Computed values

## CsGaO2 (space group Cm)
r²SCAN results
mean atomic volume: 21.6 A^3/atom

## LiAlSb (space group P-3m1, no. 164)
r2SCAN+rVV10 results
mean atomic volume: 24.1 A^3/atom

## Na5Li4NS3 (space group P-43m)
r²SCAN results
E_f: -0.91 eV atom⁻¹

## rock-salt BaSe (space group Fm-3m, no. 225)
HSE results
calculated band gap E_g: 2.81 eV
lab value: band gap = 3.58 eV

## KNiAs (space group P4/nmm)
r2SCAN+rVV10 results
largest principal value of the plasma frequency tensor: 4.69 eV
range of the plasma energy ħω_p over all directions (highest minus lowest): 3.06 eV

## RbCuPdSe₅ (space group P2₁/m, no. 11)
perturbation theory (r2SCAN) results
high-frequency dielectric constant used as input to AMSET: 8.3

## LaTlPb2 (space group P4/mmm)
r²SCAN results
logarithmic average phonon frequency ω_log in r2SCAN: 7.4 meV
λ_L (clean limit, r2SCAN): 46 nm
ξ_clean (r²SCAN): 6337 nm
twice the first moment of the Eliashberg function α²F(ω) in r2SCAN: 29 meV²
depairing critical current density in the clean limit: 1 MA/cm²

## KPb₂Br₅ (space group I4/mcm, no. 140)
r2SCAN+rVV10 results
mean atomic volume: 30.8 A^3/atom

## GeOCl₂ (space group Cmc2₁, no. 36)
r²SCAN results
E_f: -1.33 eV atom⁻¹

## Nb₂In₇C (space group R3m, no. 160)
r2SCAN, for the best-conducting or the mean polarisation results
lowest plasmon energy ħω_p (highest-conductivity or averaged polarization): 13.02 eV

## Au₂SO₄ (space group C222, no. 21)
GGA-PBE results
mean atomic volume: 20.2 A^3/atom

## Lu₃In₃SiF₂₂ (space group Fm-3m, no. 225)
r²SCAN results
remark: without LO-TO splitting
highest optical phonon frequency at Γ: 744 1/cm

## Li₄(CN₂)F₂ (space group C2/m, no. 12)
HSE results
E_f: -1.71 eV atom⁻¹

## RbSnVO₄ (space group P3, no. 143)
HSE results
calculated minimum direct band gap: 4.14 eV

## SeO₂ (space group P2₁2₁2₁, no. 19)
HSE results
calculated band gap E_g: 4.81 eV

## Rb₂Au₃Tl (space group Pmma, no. 51)
r²SCAN results
hyperbolic bandwidth: 0.00 eV
C* value in CIELAB colour space: 3
L*: 78
a* (+ red, − green): 0.00
CIE 1976 colour parameter b*: 3
minimum plasma frequency over polarization directions: 1.47 eV

## YSbBr₆ (space group P312, no. 149)
the Bethe-Salpeter equation (on r2SCAN's bands) results
BSE-calculated electron–hole binding energy of the lowest-lying spin-singlet exciton: 0.577 eV
E(first bright exciton) − E(S_1): 0.000 meV
total oscillator strength of the first bright excitonic transition: 5.73 per nm³
first bright exciton's oscillator strength in its most strongly absorbed polarisation: 8.6 per nm³
exciton singlet–triplet splitting: 766.7 meV

## KCdAs (space group P4/nmm, no. 129), temperature: 300, doping: 20
r²SCAN results
Fermi surface complexity factor at 300 K for an electron concentration of 10²⁰ cm⁻³: 2.0
n-type power factor anisotropy at 300 K (best-axis peak over worst-axis value at the same doping): 1.3
complexity factor N_v*K* at a hole doping level of 10²⁰ cm⁻³ and T = 300 K: 2.6
ratio of the maximum p-type power factor along the best axis to the worst-axis power factor at the same carrier concentration and 300 K: 534.3

## AsPSe₃ (space group P3, no. 143)
r²SCAN results
mean atomic volume: 26.8 A^3/atom

## KCrThS₄ (space group I4mm, no. 107)
r2SCAN+rVV10 results
maximum local magnetic moment: 2.62 Bohr magnetons
magnetic polarization J: 0.23 T
min(E_non-FM) − E_FM: 3 meV per magnetic atom

## Ca₂H₂Br (space group P-3m1, no. 164)
r2SCAN with the coupling to phonons results
electronic heat capacity coefficient γ_el (r2SCAN functional): 7.32 mJ/(mol K²)

## CsCa(N₃)Cl₂ (space group Pnma, no. 62)
HSE results
calculated band gap E_g: 5.96 eV

## K2TiO3 (space group Cmcm), temperature: 300
Boltzmann equation in PET-MAD (on a structure that the potential relaxed and DFT didn't) results
Λ_50 at 300 K (phonon BTE, MLIP): 3.3 nm

## K₂CuSb (space group Cmcm, no. 63)
r2SCAN+rVV10 results
remark: without LO-TO splitting
highest optical phonon frequency at Γ: 248 1/cm